Calculated properties

rev-vdW-DF2 gives N₂S₃O in Cc a volume of 18.1 Å³ per atom.

DFT-PBEsol gives Ba₂RuZnN in P4/mmm a bulk modulus of 63 GPa.

DFT-PBEsol gives Fe₃Se₄ in C2/m (-3% axial strain along [100] at fixed cross-section) a density of states within about 0.2 eV of the Fermi level of 0.850 states/eV per atom, a spin polarisation near the Fermi level of -5.47 %, a largest spin moment on one atom of 0.731 μB and a uniaxial stress, positive in tension of -4.769 GPa. When unstrained Fe3Se4 (monoclinic, pseudo NiAs type, C2/m) is measured, the ordered moment is 2.27 μB (powder, for Fe, 4.2 K, Fe(2) site, 4(i), neutron diffraction).

PBEsol+DMFT predicts that TiRhCoGe in R3m (-0.8% biaxial strain in the (0001) plane) has a computed band gap of 0.00 eV.

DFT-r2SCAN predicts that FrAgSnCl2F4 in C2 (-0.8% biaxial strain in the (001) plane) has a mean electron mass of 0.61 electron masses.

HSE12s gives A15 Nb3Pt in Pm-3n a volume of 17.1 Å³ per atom. Experimentally, Nb3Pt (Pm-3n) has a volume of 17.13 Å³/atom (diffraction).

DFT-HSE06 predicts that La₅Zn₂Sn in I4/mcm has a density of states within about 0.4 eV of the Fermi level of 0.895 states/eV per atom.

optB88-vdW gives Cd4Sn2STe5 in P3m1 (on the lattice of Pb4Sn2STe5) a computed band gap of 0.00 eV.

PET-OMat-S (machine-learned potential) predicts that ZrCoNi2Al4 in P4/mmm has a shear modulus (Hill average) of 67.75 GPa, a Young's modulus (Hill average) of 173.8 GPa, an elastic constant C11 of 228.0 GPa, an elastic constant C12 of 78.17 GPa, an elastic constant C13 of 97.65 GPa and an elastic constant C33 of 195.9 GPa.

DFT-r2SCAN gives FeCo₆Ga₃ in P2₁/m (uniaxial strain ε = +1.5% along [100]) a net moment of 1.13 μB per atom.

PBEsol+DMFT gives SrMnSn in P4/nmm (pressure: 1 GPa) a largest lasting moment of a d shell in the paramagnet of 4.684 μB and a largest instantaneous moment of a d shell of 4.722 μB.

DFT-HSE06 gives ordered Ba₀.₅Ca₀.₅SnO₃ in P4/mmm a lattice constant a of 5.761 Å, a lattice constant c of 4.062 Å, a density of 6.292 g/cm³ and a mean distance to the nearest neighbour of 2.199 Å.

DFT-PBEsol predicts that LaTa₂Ge₂ in I4/mmm (biaxial ε_∥ = -0.75%, (100) plane) has a computed band gap of 0.00 eV.

PBEsol+DMFT gives VPtSe₃Te in C2/m a largest lasting moment of a d shell in the paramagnet of 1.485 μB, a largest instantaneous moment of a d shell of 2.226 μB and a mass enhancement of the quasiparticles of 2.849.

PET-MAD-S 1.6 (machine-learned potential) predicts that Mo₃Au₂ in I4/mmm has a shear modulus (Hill average) of 58.98 GPa, a Young's modulus (Hill average) of 159.1 GPa, an elastic constant C11 of 236.6 GPa, an elastic constant C12 of 152.6 GPa, an elastic constant C13 of 150.7 GPa and an elastic constant C33 of 202.0 GPa.

r2SCAN+rVV10 gives AgSi₂Bi₂As in Cc (remark: doubtful: it includes the strain energy of another functional's geometry) an energy of formation of 0.31 eV per atom.

PET-OMat-S (machine-learned potential) predicts that Ba2BiH in P4/nmm has a bulk modulus of 27 GPa.

WC gives FeB4 in Pnnm (+1% uniaxial strain along [010]) a density of states within about 0.2 eV of the Fermi level of 0.366 states/eV per atom.

MACE-MPA-0 (machine-learned potential) predicts that ZrNb3CrN5 in R3m has a volume of 10.7 Å³ per atom.

DFT-HSE06 gives BaAg₂SiO₃Se in Cmm2 (biaxial ε_∥ = +1%, (100) plane) a mean electron mass of 0.36 electron masses.

DFT-r2SCAN predicts that GaAl₆NP₆ in Cm has an energy of formation of -0.73 eV per atom.

EAM (force field) gives ordered TiMo₀.₅W₀.₅Ag₃Al₃ in Fmmm (uniaxial strain ε = -1.2% along [010]) an energy relative to the unstrained cell of 0.329 meV/atom and a uniaxial stress, positive in tension of -0.510 GPa.

DFT-r2SCAN gives LiSeAsS in Cm (biaxial ε_∥ = -1%, (100) plane) a computed band gap of 0.71 eV.

DFT-HSE06 gives Cd4HgTe2Se3 in Cm a computed band gap of 0.60 eV.